Simulation summary

[HSE06@PBE] ordered Sn0.5Ge0.5O2 [P21/c, #14], (010) surface plane, slab thickness = 9.8 Å: EA = 6.22 eV
[GGA-PBEsol] PtScMgSi [P63mc, #186]: a-axis length = 4.305 Å, lattice constant c = 8.615 Å, density = 7.024 g/cm3, average nearest-neighbour interatomic distance = 2.652 Å, minimum atomic pair distance r_min = 2.486 Å
[GGA-PBE] ordered LiZnAs0.25P0.75 [P-43m, #215]: compression modulus = 61 GPa
[PBE+D3] ordered Ga0.6Al0.4N [Cm, #8], O_N defect (site 4 of 5), 10% O-doped: calculated largest Eg near the Fermi energy = 2.117 eV, calculated occupied-unoccupied gap = 0.000 eV; vs expt.: Ga0.6Al0.4N (alloy, wurtzite, P63mc): band gap = 4.22 eV (film, 295 K, optical transmission)
[r²SCAN+D3(BJ)] Bi2Sb4Te9 [Cm, #8], free-standing 2D crystal, 1L: average nearest-neighbour interatomic distance = 3.033 Å, thickness d from the bottommost to the topmost atom = 7.483 Å, a-axis length = 4.295 Å, b = 22.36 Å
[PBE+D3(BJ)] ordered Hf0.5Zr0.5SSe [P3m1, #156]: a-axis length = 3.672 Å, lattice constant c = 11.81 Å
[r²SCAN] In2PO5 [P-1, #2]: V/N = 12.6 Å³/atom; vs expt.: volume = 12.28 Å³/atom (diffraction)
[SCAN] SnZrHf2O8 [Fmm2, #42], neutral Sn_i defect, 24-atom supercell, referenced to the pure elements (remark: doubtful: it includes the strain energy of another functional's geometry): defect formation energy = 9.47 eV